## γ-Ca2SiO4 (Pnma)
G0W0 with the Bethe-Salpeter equation (from r²SCAN) results
remark: estimated for the indirect exciton, with the direct one at 6.52 eV
calculated G0W0+BSE optical gap: 6.38 eV

## Sc2Ti3O9 (C2/m)
G0W0 with the Bethe-Salpeter equation (from r²SCAN) results
remark: estimated for the indirect exciton, with the direct one at 2.88 eV
calculated G0W0+BSE optical gap: 2.75 eV

## ZrBa6O8 (Fm-3m)
G0W0 with the Bethe-Salpeter equation (from r²SCAN) results
calculated G0W0+BSE optical gap: 3.98 eV
lowest G₀W₀-BSE excitation energy at Q = 0: 3.98 eV
calculated excitonic binding energy entering the optical bandgap: 0.44 eV

## scandium sesquisulfide (Fddd)
G0W0 with the Wannier-Mott model (from r²SCAN) results
remark: with the binding by the Wannier-Mott model
calculated G0W0+BSE optical gap: 2.44 eV
lowest G₀W₀-BSE excitation energy at Q = 0: 2.47 eV
measured: band gap 2.78 eV

## MgZn2Se3 (Cc)
G0W0 with the Wannier-Mott model (from r²SCAN) results
remark: with the binding by the Wannier-Mott model
calculated G0W0+BSE optical gap: 3.15 eV
lowest G₀W₀-BSE excitation energy at Q = 0: 3.15 eV

## Tm2BaO4 (Pnma)
G0W0 with the Bethe-Salpeter equation (from r²SCAN) results
remark: 4f levels left out
calculated G0W0+BSE optical gap: 5.14 eV
lowest G₀W₀-BSE excitation energy at Q = 0: 5.14 eV
calculated excitonic binding energy entering the optical bandgap: 0.39 eV

## arsenic monoselenide (P21/c)
G0W0 with the Wannier-Mott model (from r²SCAN) results
remark: estimated for the indirect exciton, with the direct one at 1.98 eV, and with the binding by the Wannier-Mott model
calculated G0W0+BSE optical gap: 1.62 eV
measured: As4Se4 (amorphous): optical gap 1.55 eV (298 K, photon energy where absorption coefficient is about 8 cm-1, optical transmission)

## Al2MgGeN4 (I-42m)
G0W0 with the Wannier-Mott model (from r²SCAN) results
remark: with the binding by the Wannier-Mott model
calculated G0W0+BSE optical gap: 5.25 eV
lowest G₀W₀-BSE excitation energy at Q = 0: 5.25 eV

## γ-magnesium orthogermanate
G0W0 with the Bethe-Salpeter equation (from r²SCAN) results
calculated G0W0+BSE optical gap: 6.08 eV
lowest G₀W₀-BSE excitation energy at Q = 0: 6.08 eV
calculated excitonic binding energy entering the optical bandgap: 0.45 eV
measured: Mg2GeO4 (spinel, Fd-3m): optical gap 5.1 eV (film, spectroscopic ellipsometry)

## K2NiF4-type dibarium stannate
G0W0 with the Bethe-Salpeter equation (from r²SCAN) results
remark: estimated for the indirect exciton, with the direct one at 4.91 eV
calculated G0W0+BSE optical gap: 4.54 eV

## TlGe3SbTe5 (R3m)
G0W0 with the Wannier-Mott model (from r²SCAN) results
remark: estimated for the indirect exciton, with the direct one at 0.79 eV, and with the binding by the Wannier-Mott model
calculated G0W0+BSE optical gap: 0.67 eV

## rosiaite-type strontium metaantimonate
G0W0 with the Bethe-Salpeter equation (from r²SCAN) results
remark: estimated for the indirect exciton, with the direct one at 5.32 eV
calculated G0W0+BSE optical gap: 5.06 eV
measured: band gap 5.0 eV (powder, optical)

## orthorhombic Y2TiO5 (Pnma)
G0W0 with the Bethe-Salpeter equation (from r²SCAN) results
remark: estimated for the indirect exciton, with the direct one at 4.95 eV
calculated G0W0+BSE optical gap: 4.77 eV

## Li4ZrO4 (Cmcm)
G0W0 with the Bethe-Salpeter equation (from r²SCAN) results
remark: estimated for the indirect exciton, with the direct one at 6.16 eV
calculated G0W0+BSE optical gap: 5.91 eV

## Te2O3F2 (P-1)
G0W0 with the Bethe-Salpeter equation (from r²SCAN) results
remark: estimated for the indirect exciton, with the direct one at 4.86 eV
calculated G0W0+BSE optical gap: 4.66 eV

## zinc borate phosphate (Pna21)
G0W0 with the Bethe-Salpeter equation (from r²SCAN) results
remark: estimated for the indirect exciton, with the direct one at 5.89 eV
calculated G0W0+BSE optical gap: 5.67 eV

## Nd2NCl2F (Ibam)
G0W0 with the Bethe-Salpeter equation (from r²SCAN) results
remark: estimated for the indirect exciton, with the direct one at 3.95 eV; 4f levels left out
calculated G0W0+BSE optical gap: 3.83 eV

## ReLiO2F4 (P-421m)
G0W0 with the Bethe-Salpeter equation (from r²SCAN) results
calculated G0W0+BSE optical gap: 3.18 eV
lowest G₀W₀-BSE excitation energy at Q = 0: 3.18 eV
calculated excitonic binding energy entering the optical bandgap: 3.55 eV

## PrSF (P4/nmm)
G0W0 with the Wannier-Mott model (from r²SCAN) results
remark: with the binding by the Wannier-Mott model; 4f levels left out
calculated G0W0+BSE optical gap: 2.81 eV
measured: optical gap 2.6 eV (tetragonal, PbFCl type, diffuse reflectance)

## bixbyite indium sesquioxide (Ia-3)
G0W0 with the Wannier-Mott model (from r²SCAN) results
remark: with the binding by the Wannier-Mott model
calculated G0W0+BSE optical gap: 2.71 eV
lowest G₀W₀-BSE excitation energy at Q = 0: 2.71 eV
measured: band gap 2.8 eV (cubic, direct)

## Ca5Ge3O11 (P-1)
G0W0 with the Bethe-Salpeter equation (from r²SCAN) results
calculated G0W0+BSE optical gap: 5.67 eV
lowest G₀W₀-BSE excitation energy at Q = 0: 5.67 eV
calculated excitonic binding energy entering the optical bandgap: 0.55 eV

## ZnLa2O4 (Pnma)
G0W0 with the Bethe-Salpeter equation (from r²SCAN) results
calculated G0W0+BSE optical gap: 4.33 eV
lowest G₀W₀-BSE excitation energy at Q = 0: 4.39 eV
calculated excitonic binding energy entering the optical bandgap: 0.46 eV

## Na3SbSe3 (P213)
G0W0 with the Bethe-Salpeter equation (from r²SCAN) results
remark: estimated for the indirect exciton, with the direct one at 2.87 eV
calculated G0W0+BSE optical gap: 2.78 eV

## (C6H13N2)(H2AsO4)·H2O (P-1)
G0W0 with the Bethe-Salpeter equation (from r²SCAN) results
calculated G0W0+BSE optical gap: 6.26 eV
lowest G₀W₀-BSE excitation energy at Q = 0: 6.30 eV
calculated excitonic binding energy entering the optical bandgap: 1.18 eV